DFT results

| Formula | Symmetry | System | Method | Remark | Result | measured |
|---|---|---|---|---|---|---|
| CaHfO3 | No. 63 | - | HSE06 | - | calculated energy gap 4.7 eV | - |
| BaS2 | Immm | - | WC | - | calculated energy gap 0.6 eV | BaS2 (C2/c): band gap 2.72 eV (nanostructure, diffuse reflectance) |
| Mg6IrRh2Cu3 | No. 12 | at 3 GPa | r²SCAN | - | V/N 14 Å³/atom | - |
| Y2ZrZn | No. 99 | - | r²SCAN | - | V/N 26 Å³/atom | - |
| Ta5Pt | No. 12 | - | PBEsol | - | V/N 17 Å³/atom | - |
| Cs2CaCd2Te4 | No. 12 | - | PBEsol | doubtful | conduction-band effective mass 0.40 m0 | - |
| LiSr2BiO | No. 123 | - | SG4 | - | V/N 23 Å³/atom | - |
| Fr2AsIBr4 | I4mm | on the lattice of Fr2PIBr4 | PBEsol | without LO-TO splitting | top zone-centre optical mode 229 cm-1 | - |
| K2PtS2 | No. 36 | at 3 GPa | r²SCAN | - | V/N 23 Å³/atom | K2PtS2 (Immm) at ambient pressure: volume 23.82 Å³/atom (diffraction) |
| RuCo2Ga | No. 225 | - | SOGGA | - | minimum optical phonon frequency ω_min at the Γ point (imaginary modes negative) 183.2 cm-1 | - |
| Al5N2PSbAs | Cm | - | PBEsol | - | V/N 16 Å³/atom | - |
| Li2CuBi | No. 216 | - | PET-OMat-S (machine-learned potential) | - | minimum optical phonon frequency ω_min at the Γ point (imaginary modes negative) 104.0 cm-1 | - |